Experiment gives WS2 (P63/mmc) a volume of 17.68 Å³/atom (diffraction). We ran DFT-LDA on tungstenite (tungsten disulfide) (space group #194) and found that its V/N is 17.2 Å³/atom.
We ran GGA-PBE on TiWRu3Ni3 (space group #25) (under biaxial strain of +1.5% in the (100) plane) and found that its V/N is 13.3 Å³/atom.
We ran PBE0@PBE on lanthanum yttrium oxide (space group #164) and found that its computed E_g is 6.48 eV.
When Ta2VNbO10 (space group Amm2) (at 15 GPa) is calculated with GGA-PBE, the V/N is 14.3 Å³/atom.
When ordered SnS0.25Se0.75 (space group #6) is calculated with rev-vdW-DF2, the V/N is 26.6 Å³/atom.
Experimentally, unstrained HfO2 (monoclinic, P21/c) has a smallest direct gap of 5.61 eV (powder, 300 K, diffuse reflectance). When rutile hafnium oxide (space group #136) (under biaxial strain of +1.5% in the (001) plane) is calculated with HSE06@PBE, the computed smallest valence-to-conduction band gap at the same k-point is 5.602 eV.
We ran PET-MAD-S 1.6 (machine-learned potential) on W2GeSi3 (space group Cm) (+1% uniaxial strain along [001]) and found that its V/N is 13.8 Å³/atom.
We ran EAM (force field) on L12 AlFe3 and found that its lowest Γ-point phonon frequency excluding acoustic modes (imaginary reported as negative) is 153.0 cm^-1.
We ran GGA-PBEsol on CoWP (space group Pnma) (+2.4% shear strain between [010] and [001]) and found that its average DOS within approximately ±0.4 eV of the Fermi level is 0.620 states/eV per atom, its strain energy per atom is 2.691 meV per atom and its τ_shear is 3.003 GPa.
In the lab, FeS (P-62c) shows a volume of 15.10 Å³/atom (diffraction). When FeS (space group P63/mmc) is calculated with GGA-PBE, the V/N is 12.2 Å³/atom.
We ran PW91 on Al2NP (space group P3m1) (+2% biaxial strain in the (0001) plane) and found that its computed E_g is 0.00 eV.
When In3P2As (space group #9) is calculated with GGA-PBEsol, the V/N is 26.2 Å³/atom.
When In3BP4 (space group #215) is calculated with GGA-PBEsol, the bulk elastic modulus is 82 GPa.
We ran GLLB-SC on Mg3ZnF8 (space group Cmmm) and found that its computed E_g is 9.85 eV.
Experiment gives Li3Sb (P63/mmc) a band gap of 1.0 eV (hexagonal, n-type). When hexagonal lithium antimonide (space group #194) is calculated with GGA-PBE, the computed E_g is 0.45 eV.
We ran PBE+D3(BJ) on Zr3Se2Te4 (space group P3m1) and found that its crystal density is 6.422 g/cm³, its average nearest-neighbor distance is 2.797 angstrom, its a-axis lattice constant is 3.824 angstrom, its c lattice constant is 19.23 angstrom and its mean distance between the zirconium site and the 6 closest atoms is 2.822 angstrom.